| Crystal | Symmetry | Case | experimental value | Theory | Average volume per atom [Å3/atom] |
|---|---|---|---|---|---|
| Cd2SeTe | No. 156 | - | - | SCAN | 31 |
| Pb8Cd2S5Te5 | No. 8 | - | - | SevenNet-0 (machine-learned potential) | 31 |
| KLiTa2O6 | No. 65 | - | - | PBEsol | 12 |
| I | No. 69 | at 2 GPa | I (Cmce) at ambient pressure: volume 42.63 Å³/atom (diffraction) | vdW-DF-C09 | 35 |
| BiSbSe2Te | No. 160 | +1.5% biaxial strain in the (0001) plane | - | r2SCAN+D3(BJ) | 30 |
| Al3P2As | P3m1 | +2.25% biaxial strain in the (10-10) plane | - | GFN1-xTB (tight binding) | 22 |
| RuCo | No. 156 | - | - | PBEsol | 12 |
| ZrNbN2 | No. 166 | - | - | PET-OMAD-S (machine-learned potential) | 11 |
| MoAg | Cmmm | -1% biaxial strain in the (100) plane | - | MACE-MPA-0 (machine-learned potential) | 16 |
| SnSi11 | No. 21 | at 3 GPa | - | GFN1-xTB (tight binding) | 17 |
| tetragonal KSbF6 | No. 132 | at 5 GPa | - | WC | 15 |
| T′-Nd2CuO4 | - | -1% biaxial strain in the (001) plane | unstrained Nd2CuO4 (I4/mmm): volume 13.45 Å³/atom (20 K, diffraction) | PBE | 13 |
| InBNSb | No. 187 | - | - | vdW-DF-cx | 20 |
| TiW4Ru5 | No. 123 | - | - | PET-OMAD-S (machine-learned potential) | 14 |
| Mg2ZnO3 | No. 164 | -1.2% uniaxial strain along [0001] | - | SevenNet-l3i5+D3(BJ) (machine-learned potential) | 9 |
| CuInTe2 | No. 160 | +1.6% biaxial strain in the (0001) plane | unstrained CuInTe2 (I-42d): volume 29.33 Å³/atom (diffraction) | PET-OMAD-S (machine-learned potential) | 30 |
| Mo2RuCuAl8 | No. 25 | -2% biaxial strain in the (001) plane | - | PET-OMAD-S (machine-learned potential) | 17 |
| InGaPSb | No. 160 | - | - | MACE-MPA-0 (machine-learned potential) | 28 |
| In2SbBi | No. 160 | - | - | PBE+D3(BJ) | 37 |
| HfWMo2N4 | No. 12 | - | - | PBE | 11 |
| In | No. 166 | - | In (I4/mmm): volume 26.02 Å³/atom (diffraction) | r2SCAN | 27 |
| AlIn3As4 | No. 215 | - | - | PBE | 28 |
| ScGa2AlO6 | No. 187 | - | - | PBE | 11 |
| BaSrHf2O6 | No. 225 | -3.6% biaxial strain in the (001) plane | - | PBE | 14 |
| PbCdSe2 | I4/mcm | - | - | MACE-MPA-0 (machine-learned potential) | 26 |
| Cd2Sn4S3Se3 | No. 10 | +3% biaxial strain in the (100) plane | - | PET-OMAD-S (machine-learned potential) | 24 |
| CdZnSn2O6 | No. 146 | - | - | PBE | 13 |
| Cd2SiGeO6 | No. 146 | - | - | LDA | 11 |
| B2 TiRu | No. 221 | at 6 GPa | TiRu (Pm-3m) at ambient pressure: volume 14.42 Å³/atom (diffraction) | SevenNet-l3i5 (machine-learned potential) | 14 |
| L12 Pd3Pt | - | - | - | r2SCAN | 15 |
| SnWO5 | No. 6 | +1.5% biaxial strain in the (001) plane | - | PBEsol | 14 |
| HfZr3Se8 | No. 38 | - | - | r2SCAN | 24 |